Calculated properties

Q: What does DD-PBE0 give for MgNbVO2F8 (Cm)?
A: The computed lowest direct bandgap is 7.623 eV.

Task: estimate the WC result for cubic ordered Sc0.75Al0.25N (Pm-3m).
Answer: computed lowest direct bandgap 0.335 eV

Task: estimate the DFT-HSE06 result for monoclinic Na2CaHfTe4 (P2/m) (-0.8% (001) biaxial strain).
Answer: computed lowest direct bandgap 0.824 eV, elastic strain energy 0.850 meV per atom and mean biaxial stress (tension positive) -0.562 GPa

Task: estimate the DFT-HSE06 result for PbZrO3 (P21/m) (at 4 GPa).
Answer: computed lowest direct bandgap 4.069 eV

Task: estimate the r2SCAN+D3(BJ) result for orthorhombic YGaAl3N5 (Imm2) (+0.5% (100) biaxial strain).
Answer: computed lowest direct bandgap 2.573 eV

Task: estimate the DFT-HSE06 result for monoclinic YAgSe2 (P2/m) (in the unit cell of YAgS2).
Answer: computed lowest direct bandgap 2.267 eV

Q: What does DFT-HSE06 give for orthorhombic SrCaMgAsP (Cmc2_1)?
A: The computed lowest direct bandgap is 1.985 eV.

Q: What does mTASK give for orthorhombic ordered Hg0.25Cd0.75Se0.5Te0.5 (Cmm2)?
A: The computed lowest direct bandgap is 1.241 eV.

Task: estimate the DFT-HSE06 result for trigonal ordered Mg0.375Zn0.625S0.625Se0.375 (P3m1).
Answer: computed lowest direct bandgap 2.639 eV

Task: estimate the DFT-HSE06 result for tetragonal ordered BaCd2PSb0.5As0.5 (I4mm).
Answer: computed lowest direct bandgap 0.895 eV

Task: estimate the r2SCAN+D3(BJ) result for trigonal ordered In0.5Ga0.5S0.75Se0.25 (P3m1).
Answer: computed lowest direct bandgap 1.381 eV

Q: What does r2SCAN0 give for trigonal AlB2N3 (P3m1) (under 4.5 GPa pressure)?
A: The computed lowest direct bandgap is 6.891 eV.

Q: What does DFT-PBEsol give for monoclinic ordered Rb0.5K0.5O (C2/c)?
A: The computed lowest direct bandgap is 2.350 eV.

Task: estimate the DFT-r2SCAN result for InAl3P3As (Pmm2) (at 4.5 GPa).
Answer: computed lowest direct bandgap 1.804 eV

Task: estimate the HSE06+D3 result for monoclinic InSeI (C2/m).
Answer: computed lowest direct bandgap 2.244 eV

Task: estimate the HSE12s result for cubic TaRu2In (Fm-3m) (remark: doubtful).
Answer: computed lowest direct bandgap 0.630 eV

Measurements on GaP0.8As0.2 (alloy, F-43m) find a smallest direct gap of 2.44 eV (polycrystal, 1e+17 carriers per cm³, 300 K, electroreflectance).
Q: What does DD-r2SCANH give for tetragonal ordered GaP0.8As0.2 (I-4m2)?
A: The computed lowest direct bandgap is 2.270 eV.

Task: estimate the DFT-r2SCAN result for tetragonal YScIn2N4 (P-42m).
Answer: computed lowest direct bandgap 1.674 eV

Task: estimate the DFT-HSE06 result for rhombohedral Be2Zn3S2Se3 (R3m).
Answer: computed lowest direct bandgap 3.205 eV

Task: estimate the DD-r2SCANH result for orthorhombic GeS2 (Ibam).
Answer: computed lowest direct bandgap 3.918 eV

When unstrained GeO2 (rutile, P42/mnm) is measured, the band gap is 4.68 eV.
Q: What does PBEsol+D3 give for β-cristobalite-type GeO2 (I-42d) (+3% biaxial strain in the (001) plane, other dimensions held)?
A: The computed lowest direct bandgap is 3.865 eV.

Task: estimate the r2SCANh result for orthorhombic LaLu3O6 (Pmn2_1).
Answer: computed lowest direct bandgap 3.804 eV

Q: What does HISS give for SrMg2H6 (P-31m) (-2.25% biaxial strain in the (11-20) plane)?
A: The computed lowest direct bandgap is 4.498 eV, the elastic strain energy is 2.995 meV per atom and the mean biaxial stress (tension positive) is -1.694 GPa.

Q: What does r2SCAN0 give for monoclinic ordered Zn0.5Cd0.5SnPAs (C2) (+3% uniaxial deformation along [001])?
A: The computed lowest direct bandgap is 1.571 eV.

Q: What does DFT (LDA) give for MgB2GeO6 (R-3)?
A: The computed lowest direct bandgap is 4.711 eV.

Q: What does DFT (LDA) give for orthorhombic AgTlTe (Pnma) (+0.8% (001) biaxial strain)?
A: The computed lowest direct bandgap is 0.573 eV.

Q: What does M11 give for orthorhombic Rb4HCl3 (Cmmm) (under 2 GPa pressure)?
A: The computed lowest direct bandgap is 9.439 eV.

Q: What does B3PW91 give for Na4BaSb2 (R-3m)?
A: The computed lowest direct bandgap is 1.685 eV.

Task: estimate the BEEF-vdW result for Ag2CdSiSSe3 (Cm).
Answer: computed lowest direct bandgap 0.571 eV

Experiment gives AgAlS2 (I-42d) a band gap of 3.13 eV (single crystal, room-temperature gap).
Q: What does DSH give for AgAlS2 (R-3m)?
A: The computed lowest direct bandgap is 3.319 eV.

Q: What does HISS give for rhombohedral InGa6P7 (R3m) (under 2 GPa pressure)?
A: The computed lowest direct bandgap is 2.424 eV.

In the lab, unstrained LiO (P63/mmc) shows an optical gap of 3.0 eV (powder, 295 K, UV/Vis diffuse reflectance).
Q: What does PBE0-1/3 give for monoclinic LiO (C2/m) (-3.6% uniaxial deformation along [010])?
A: The computed lowest direct bandgap is 6.759 eV.